First-principles data

DFT (PBEsol) run on Li8SnO6 in R-3 (remark: without LO-TO splitting) finished: highest optical phonon frequency at Γ = 633 cm-1
DFT (PBEsol) run on HfNbB₂ in R-3m, on the lattice of HfNbC2 (remark: without LO-TO splitting) finished: highest optical phonon frequency at Γ = 684 cm-1
DFT (PBEsol) run on Tl₂NaRhF₆ in Fm-3m (remark: without LO-TO splitting) finished: highest optical phonon frequency at Γ = 537 cm-1
DFT (PBEsol) run on MoTaCN in P4/mmm (remark: without LO-TO splitting) finished: highest optical phonon frequency at Γ = 570 cm-1
DFT (PBEsol) run on hcp yttrium in P6₃/mmc (remark: without LO-TO splitting) finished: highest optical phonon frequency at Γ = 153 cm-1
DFT (PBEsol) run on cubic barium fluoride in Fm-3m, at 12 GPa (remark: without LO-TO splitting) finished: highest optical phonon frequency at Γ = 304 cm-1; vs experiment: BaF2 (fluorite, Fm-3m) at ambient pressure: highest zone-centre phonon = 240.9 cm⁻¹ (single crystal, 300 K, Raman spectroscopy)
DFT (PBE) run on AlB2-type HfB2 in P6/mmm (remark: without LO-TO splitting) finished: highest optical phonon frequency at Γ = 801 cm-1
DFT (PBE) run on hexagonal niobium diboride (remark: without LO-TO splitting) finished: highest optical phonon frequency at Γ = 779 cm-1